Computed values

With r²SCAN+rVV10, we obtain for monoclinic Sr3Ga2P4 [C2/c] a formation energy of -1.06 eV per atom.

With r²SCAN, we obtain for monoclinic ZnTiNb2O8 [C2/c] a bulk modulus of 179 GPa.

With r²SCAN, we obtain for Ag at infinite dilution in orthorhombic Nb2B3 [Cmcm] a heat of solution of Ag of 2.59 eV, a heat of solution of Ag at saturation of 2.59 eV and a change of volume by one atom of Ag of 0.9 Å³.

With HSE, we obtain for Li4F3 [P4/mmm] a theoretical band gap of 0.00 eV.

With r²SCAN, we obtain for Sc2Ti3Ge4 [P21/c] (anion: Ge) an energy of hydrolysis to GeH4 of -2.15 eV per H₂O.

With r²SCAN, we obtain for Ga2Ge2O7 [C2/c] a depth of the self-trapped hole's level of 2.56 eV and a hole self-trapping energy of 1.017 eV.

Calculations on tetragonal LaFe2Al2B(001) surface [P4/mmm] with r²SCAN yield an adsorption energy of whole CH4 in r2SCAN of -0.18 eV.

With r²SCAN, we obtain for orthorhombic BaCu3Al2 [Cmcm] a formation energy of -0.25 eV per atom.

Calculations on TlGeF5 [C2/c] with r²SCAN yield a depth of the self-trapped hole's level of 2.48 eV and a hole self-trapping energy of 0.966 eV.

Calculations on tohdite (Al5O7(OH)) with r²SCAN yield a depth of the self-trapped hole's level of 2.41 eV and a hole self-trapping energy of 0.968 eV.

Calculations on chalcopyrite BeSiP2 with HSE yield a theoretical least direct gap of 1.85 eV and a density of 2.48 g/cm³.

Calculations on tetragonal ordered In0.5Al0.5Sb [I-42d] with r²SCAN yield a density of 4.98 g/cm³, an energy above competing phases of 1 meV/atom and a cohesive energy of 3.03 eV/atom.

With r²SCAN, we obtain for the (331) surface of Na2O [Fm-3m] a surface energy of 0.59 J/m².

With the study of a defect in HSE06 (with r²SCAN+rVV10's lattice and size correction), we obtain for vanadium replacing Sb in orthorhombic ordered Sb2Se1.5S1.5 [Pmc2_1] a defect's donor level by HSE06, below the conduction-band bottom of 1.12 eV, a defect's acceptor level by HSE06, above the valence-band top of 0.79 eV and a defect's deepest level by HSE06, from the nearer band edge of 0.72 eV.

Calculations on monoclinic CsAuSnTe3 [C2/m] with HSE yield a theoretical band gap of 0.74 eV.

Calculations on interstitial Se (Se_i) in CuAu-ordered In0.5Ga0.5Sb [P-4m2] with the study of a defect (r²SCAN+rVV10, against HSE06's band edges) yield a defect's formation energy in mid-gap, under the growth that favours it of 1.68 eV and an interstitial's formation energy in mid-gap, from its element of 0.74 eV.

With r²SCAN+rVV10, we obtain for rhombohedral TbBr [R-3m] a bulk modulus of 29 GPa.

With r²SCAN, we obtain for rhombohedral Ta11NbN12 [R32] a magnetic moment of 0.00 μB per atom.

Calculations on MnSc7V8O32 [P1] with r²SCANh (remark: the magnetic order is undecided) yield a largest atomic moment of 3.36 μB and a magnetisation of 0.09 T.

With r²SCAN, we obtain for hexagonal Ta2CBi [P6_3/mmc] a density of 14.48 g/cm³, a cohesive energy of 6.59 eV/atom and a states at Fermi level of 0.559 per eV per atom.

Calculations on orthorhombic Pd4SiSb(114) surface [Pnma] with r²SCAN yield a surface energy of 1.00 J/m².

With r²SCAN, we obtain for orthorhombic Zr3N2(100) surface [Immm] (remark: on (100), with the saddle 0.81 eV below the gas) a barrier to splitting gaseous H2O in r2SCAN of 0.00 eV.

With r²SCAN, we obtain for tetragonal Fe6AlGe [P4/mmm] a volume of 12.1 Å³ per atom.

When In0.5Ga1.5O3 (alloy) is measured, the band gap is 4.55 eV (PLD film). When In0.5Ga1.5O3 (alloy, monoclinic beta-Ga2O3 type (dominant), C2/m) is measured, the band gap is 4.55 eV (film). Calculations on monoclinic ordered In0.5Ga1.5O3 [Cm] with HSE yield a theoretical least direct gap of 3.74 eV and a theoretical band gap with spin-orbit coupling of 3.67 eV.